Crystal & Symmetry & Theory & Result & observed \\
\hline
MnFe3Sb2(PO4)6 & P1 & r2SCAN+U shifted to the HSE06 gap & refractive index for 589 nm light polarised at an angle of 23° to the b-axis 1.80; n (λ = 589 nm, E at 32° to a) 1.86; refractive index at 24° from [001] at a wavelength of 589 nm 1.89 & - \\
Rb2CdBr2Cl2 & I4/mmm & r2SCAN+rVV10 shifted to the HSE06 gap & refractive index at 589 nm (E ⊥ c) 1.74; refractive index at 589 nm for light polarized along c 1.78 & - \\
wurtzite-derived Zn3WN4 & - & r2SCAN shifted to the HSE06 gap & a-axis refractive index at 589 nm 2.55; refractive index along the b axis at 589 nm 2.56; refractive index at 589 nm for light polarized along c 2.62 & - \\
NaSr4F10 & C2/m & r2SCAN shifted to the HSE06 gap & refractive index along the b axis at 589 nm 1.44; refractive index at 36° from [001] at a wavelength of 589 nm 1.44; n (λ = 589 nm, E at 30° to a) 1.66 & - \\
Bi2Cu2HfO4S2 & I4/mmm & r2SCAN shifted to the HSE06 gap + SOC & refractive index at 589 nm (E ⊥ c) 4.07; refractive index at 589 nm for light polarized along c 3.71 & - \\
Cu2NiAsO6 & C2/c & r2SCAN+U shifted to the HSE06 gap & refractive index at 26° from [001] at a wavelength of 589 nm 2.66; refractive index along the b axis at 589 nm 2.93; n (λ = 589 nm, E at 32° to a) 3.12 & - \\
CmSbO4 & P21/c & r2SCAN shifted to the HSE06 gap & n (λ = 589 nm, E at 13° to a) 2.03; refractive index at 23° from [001] at a wavelength of 589 nm 2.07; refractive index along the b axis at 589 nm 2.08 & - \\
MgWO4 & C2/c & r2SCAN shifted to the HSE06 gap & refractive index along the b axis at 589 nm 2.04; refractive index approximately perpendicular to (001) at a wavelength of 589 nm 2.08; n (λ = 589 nm, E at 6° to a) 2.20 & MgWO4 (P2/c): refractive index = 2.2027 (at 633 nm, greatest principal value, prism coupler) \\
NaCuMg2F8 & Cmmm & r2SCAN shifted to the HSE06 gap & a-axis refractive index at 589 nm 1.56; refractive index along the b axis at 589 nm 1.57; refractive index at 589 nm for light polarized along c 1.56 & - \\
PtSeO3 & C2/m & r2SCAN+rVV10 shifted to the HSE06 gap & refractive index approximately perpendicular to (001) at a wavelength of 589 nm 2.19; n (λ = 589 nm, E at 8° to a) 2.30; refractive index along the b axis at 589 nm 2.47 & - \\
CaAg2ZnF8 & P-1 & r2SCAN shifted to the HSE06 gap & refractive index at 46° from [001] at a wavelength of 589 nm 1.56; refractive index at 48° from [001] at a wavelength of 589 nm 1.83; n (λ = 589 nm, E at 37° to a) 1.91 & - \\
YCo2CmO6 & Pmc21 & r2SCAN+U shifted to the HSE06 gap & a-axis refractive index at 589 nm 2.51; refractive index along the b axis at 589 nm 2.51; refractive index at 589 nm for light polarized along c 2.55 & - \\
Fr3LaBi2O6 & P-3m1 & r2SCAN+rVV10 shifted to the HSE06 gap & refractive index at 589 nm (E ⊥ c) 2.07; refractive index at 589 nm for light polarized along c 2.01 & - \\
Fr2NiF5 & P4/mmm & r2SCAN+U shifted to the HSE06 gap & refractive index at 589 nm (E ⊥ c) 1.58; refractive index at 589 nm for light polarized along c 1.54 & - \\
Np2O2Se & P-3m1 & r2SCAN shifted to the HSE06 gap & refractive index at 589 nm (E ⊥ c) 3.53; refractive index at 589 nm for light polarized along c 3.39 & - \\
RbLiPbBr4 & P21/m & r2SCAN+rVV10 shifted to the HSE06 gap & refractive index along the b axis at 589 nm 1.96; refractive index at 589 nm nearly normal to the bc plane 2.01; refractive index at 9° from [001] at a wavelength of 589 nm 2.05 & - \\
Zn2NiSbO6 & P21/m & r2SCAN+U shifted to the HSE06 gap & refractive index at 18° from [001] at a wavelength of 589 nm 2.20; refractive index along the b axis at 589 nm 3.09; n (λ = 589 nm, E at 22° to a) 3.87 & - \\
C12H21NO3S & P21 & r2SCAN+rVV10 shifted to the HSE06 gap & refractive index along the b axis at 589 nm 1.61; refractive index at 21° from [001] at a wavelength of 589 nm 1.62; n (λ = 589 nm, E at 18° to a) 1.65 & - \\
BaSr2WN4 & Pmn21 & r2SCAN shifted to the HSE06 gap & a-axis refractive index at 589 nm 2.35; refractive index along the b axis at 589 nm 2.35; refractive index at 589 nm for light polarized along c 2.31 & - \\
SbAsTeSe2 & R3m & r2SCAN shifted to the HSE06 gap + SOC & refractive index at 589 nm (E ⊥ c) 5.21; refractive index at 589 nm for light polarized along c 6.60 & - \\
YbCN2 & Pnma & r2SCAN shifted to the HSE06 gap + SOC & a-axis refractive index at 589 nm 3.23; refractive index along the b axis at 589 nm 2.98; refractive index at 589 nm for light polarized along c 3.50 & - \\
Cs2HgZn2Se4 & C2/m & r2SCAN+rVV10 shifted to the HSE06 gap & n (λ = 589 nm, E at 50° to a) 2.44; refractive index at 31° from [001] at a wavelength of 589 nm 2.68; refractive index along the b axis at 589 nm 2.71 & - \\
NaSr3SbO6 & R-3c & r2SCAN shifted to the HSE06 gap & refractive index at 589 nm (E ⊥ c) 1.83; refractive index at 589 nm for light polarized along c 1.82 & - \\
EuAlTaO5 & C2/c & r2SCAN shifted to the HSE06 gap & refractive index along the b axis at 589 nm 2.25; n (λ = 589 nm, E at 22° to a) 2.55; refractive index at 47° from [001] at a wavelength of 589 nm 2.58 & - \\